Simulation summary

Crystal  Symmetry  System  Method  Result  experimental value
ordered CdAl0.5Ga1.5Se4  C2, monoclinic  -  r2SCAN  mean distance from Ga to its 4 nearest neighbours 2.422 Å; mean distance from Al to its 4 nearest neighbours 2.401 Å  -
ZnAs  Pbca  (010) surface, 3.7 Å film  PBE  surface energy 0.38 J/m²  -
ordered Cd0.8Zn0.2Te  R3m, rhombohedral  -  HSE06  theoretical band gap 1.46 eV  Cd0.8Zn0.2Te (alloy, F-43m): band gap = 1.57 eV (300 K, optical transmission cut-on)
NbFeSb half-Heusler  -  (110) surface, 10.5 Å thick film  SevenNet-0 (machine-learned potential)  surface energy 1.29 J/m²  -
B1 PbTe  -  (001) surface, 6.4 Å thick film  WC  surface energy 0.22 J/m²  -
hexagonal close-packed Lu  -  -  WC  density of states within about 0.2 eV of the Fermi level 1.710 states/eV per atom; mean Fermi velocity 3.054 10⁵ m/s  -
NiO  R-3m, rhombohedral  -  rSCAN  theoretical widest gap near the Fermi level 2.286 eV; theoretical gap between filled and empty levels 2.286 eV  band gap = 4.0 eV (powder, O K-edge x-ray emission and absorption)
t-ZrO2  -  (100) surface, 5.4 Å thick film  r2SCAN  mean distance to the nearest neighbour 2.068 Å; distance between the film's outermost nuclei 3.853 Å; shortest distance between two atoms 2.045 Å  -
KHgAs  P63/mmc  Sn substituting for As, 5.56% Sn  HSE03  largest spin moment on one atom 0.084 μB  -
ordered Ga0.8Al0.2As  Imm2, orthorhombic  (100) surface, 6.0 Å thick film  HSE06@PBE  electron affinity 4.60 eV  -
In2Ga2SbAs3  R3m  neutral Ga-on-As antisite (next to 3 Ga and 1 In), 32-atom cell, from the pure elements  r2SCAN  formation energy 1.53 eV  -
wurtzite CdS  -  (10-10) surface, 7.1 Å thick film  PBEsol  mean distance to the nearest neighbour 2.447 Å; distance between the film's outermost nuclei 5.256 Å; shortest distance between two atoms 2.409 Å  -